Simulation summary

Q: What does PET-MAD-S 1.6 (machine-learned potential) give for W2CSi (space group P-6m2, no. 187)?
A: The volume is 12.5 Å^3/atom.

Task: estimate the DFT-PBE result for CsTlClI (space group P4mm).
Answer: volume 48.3 Å^3/atom

Q: What does DFT-PBEsol give for cobalt monoaluminide (CoAl) (space group P6_3/mmc, no. 194)?
A: The volume is 12.0 Å^3/atom.

Task: estimate the DFT-PBEsol result for diniobium pentoxide (Nb2O5) (space group Pmmn, no. 59).
Answer: volume 13.9 Å^3/atom
Measurements on Nb2O5 (C2/c) find a volume of 11.91 Å³/atom (diffraction).

Q: What does PET-OMat-S (machine-learned potential) give for zinc-blende GeC (space group F-43m)?
A: The volume is 12.2 Å^3/atom.

Q: What does DFT-PBEsol give for the titanium chromium selenide TiCrSe2 (space group P-3m1, no. 164)?
A: The volume is 16.8 Å^3/atom.

Task: estimate the DFT-PBE result for ordered Sn0.5Ge0.5 (space group R-3m, no. 166).
Answer: volume 29.9 Å^3/atom

Q: What does SevenNet-0 (machine-learned potential) give for the scandium cobalt telluride ScCoTe (space group F-43m, no. 216)?
A: The volume is 18.6 Å^3/atom.

Task: estimate the PET-OMAD-S (machine-learned potential) result for Al8P6SbAs (space group R3m, no. 160).
Answer: volume 21.7 Å^3/atom

Task: estimate the CHGNet 0.3.0 (machine-learned potential) result for the rubidium iron arsenide RbFe2As2 (space group I4/mmm, no. 139).
Answer: volume 21.6 Å^3/atom

Task: estimate the MACE-MPA-0 (machine-learned potential) result for intermetallic Ta3Co2WMo3 (space group R3, no. 146).
Answer: volume 15.5 Å^3/atom

Q: What does DFT (r2SCAN) give for ordered Al0.75Ga0.25P (space group P-43m, no. 215)?
A: The volume is 20.4 Å^3/atom.